compound; space group; system; functional; remark; result; observed
Hf2TiTaSi4; Pmm2; -; PBE; -; density of states within about 0.2 eV of the Fermi level 0.574 states/eV per atom; -
Ti2NbRu4Al; R-3m; (11-20) biaxial strain, ε = +0.8%; PET-OMat-S (machine-learned potential); -; "energy relative to the unstrained cell 2.213 meV/atom; mean in-plane stress, positive in tension 2.923 GPa"; -
Nb2CO; R-3m; -; PBEsol; -; "density of states within about 0.2 eV of the Fermi level 0.301 states/eV per atom; mean Fermi velocity 7.087 10⁵ m/s"; -
WMoO6; Imma; +3% biaxial strain in the (001) plane, other dimensions held; PET-MAD-S 1.6 (machine-learned potential); -; "energy relative to the unstrained cell 33.46 meV/atom; mean in-plane stress, positive in tension 12.21 GPa"; -
Ba2ZrPbO6; P4/mmm; -; SevenNet-0 (machine-learned potential); -; lowest optical phonon at the zone centre (negative if imaginary) 64.13 cm⁻¹; -
BiFeO3; R3c; (0001) biaxial strain, ε = -1.5%; PBE+U; not the ground state; largest spin moment on one atom 4.464 μB; unstrained BiFeO3 (R3c): ordered moment = 3.75 μB (for Fe)
InSbSe3; Cm; at p = 0.5 GPa; PBE+D3; doubtful: it relaxed to a cell whose proportions differ from the given one's by over 8%; volume 31.7 Å³/atom; -
Co3Ni3P2As4; Cm; -0.8% biaxial strain in the (010) plane; PBEsol; -; "density of states within about 0.4 eV of the Fermi level 0.456 states/eV per atom; energy relative to the unstrained cell 1.301 meV/atom; mean in-plane stress, positive in tension -1.916 GPa"; -
Y2Sc3InN6; Cm; (001) biaxial strain, ε = -3.6%; PBE; -; "energy relative to the unstrained cell 43.17 meV/atom; mean in-plane stress, positive in tension -15.50 GPa"; -
CoAgCu2; Pmm2; +0.8% uniaxial strain along [001]; AM05; -; magnetic moment 0.38 μB/atom; -
CdSn3O4; -; ultrathin sheet; r2SCAN; -; hole mass (harmonic mean over directions) 3.983 m_e; -
InTe; C2/m; (001) biaxial strain, ε = -0.75%; PBE+D3; doubtful: it relaxed to a cell whose proportions differ from the given one's by over 8%; volume 33.3 Å³/atom; unstrained InTe (Fm-3m): volume = 29.22 Å³/atom (diffraction)
Pb4S2TeSe; Pm; -; r2SCAN; doubtful: it includes the strain energy of another functional's geometry; formation energy -0.61 eV/atom; -
ZnTe; P6222; -; r2SCAN; -; "shear modulus (Hill average) 30.31 GPa; Young's modulus (Hill average) 76.67 GPa; Poisson's ratio (Hill average) 0.265; longitudinal speed of sound in a polycrystal 3.915 km/s; transverse speed of sound in a polycrystal 2.214 km/s; elastic Debye temperature 247.7 K"; "ZnTe (F-43m): shear modulus = 23.5 GPa, Young's modulus = 61.1 GPa, Poisson's ratio = 0.31, longitudinal speed of sound = 3.8 km/s (298 K); ZnTe (sphalerite, F-43m): Debye temperature = 226 K (0 K)"
cuprite (Cu2O); -; -; PBEsol; -; bulk modulus 130 GPa; bulk modulus = 105.7 GPa (Cu2O type, 293 K, adiabatic, Hill average from single-crystal elastic constants, ultrasonic pulse)
Na2O; Pnma; ε = +3% along [100], all other strain components zero; PBE; -; electron effective mass 0.29 m_e; -
Pb3SnTi2O9; Cm; -; LDA; -; volume 12.4 Å³/atom; -
Zr2GeSiS2; P-4m2; -; PET-OMat-S (machine-learned potential); -; formation energy -1.19 eV/atom; -
cubic CaF2; -; -; PBEsol; -; static dielectric constant 8.0; static permittivity = 6.76 (at 100 kHz)
cubic antiperovskite Ca3PbO; -; -; LDA; -; formation energy -1.82 eV/atom; -
TlAlPAs; P3m1; -; MACE-MPA-0 (machine-learned potential); -; bulk modulus 64 GPa; -
CdBe4STe4; Imm2; -; PBE; -; volume 23.1 Å³/atom; -
B2 CoFe; Pm-3m; -; PBE; -; bulk modulus 190 GPa; bulk modulus = 188 GPa (300 K)
SnPb3Si; R3m; -; PET-MAD-S 1.6 (machine-learned potential); -; "shear modulus (Hill average) 15.25 GPa; Young's modulus (Hill average) 40.53 GPa; elastic constant C11 61.71 GPa; elastic constant C12 29.22 GPa; elastic constant C13 26.52 GPa; elastic constant C33 67.33 GPa"; -
GeSiCSn; P3m1; -; SevenNet-l3i5 (machine-learned potential); -; volume 18.5 Å³/atom; -
RuCo2NiSi8; R3m; ε_[1-100] = -1%, uniaxial; PBE; -; volume 13.5 Å³/atom; -
WSSe; P-6m2; -; GW (G0W0@PBE); -; theoretical band gap 1.20 eV; WSSe (P3m1): optical gap = 1.9 eV (film, 1 layer, 0 K, photoluminescence)
Pb2ZrTiO6; Amm2; -; r2SCAN; -; formation energy -2.68 eV/atom; -
Hg2AsI; R3m; (0001) biaxial strain, ε = +0.8%; PBE; -; "density of states within about 0.2 eV of the Fermi level 0.081 states/eV per atom; energy relative to the unstrained cell 1.022 meV/atom; mean in-plane stress, positive in tension 0.545 GPa"; -
RbBr2I; P4/mmm; -; GW (G0W0@LDA); -; theoretical smallest direct gap 2.467 eV; -
NbTi3Si2Ge2; Pmm2; (001) biaxial strain, ε = -0.8%; r2SCAN; -; "density of states within about 0.2 eV of the Fermi level 0.478 states/eV per atom; energy relative to the unstrained cell 2.003 meV/atom; mean in-plane stress, positive in tension -2.258 GPa"; -
TiTaAl4; Amm2; -; PBEsol; doubtful: it includes the strain energy of another functional's geometry; formation energy -0.34 eV/atom; -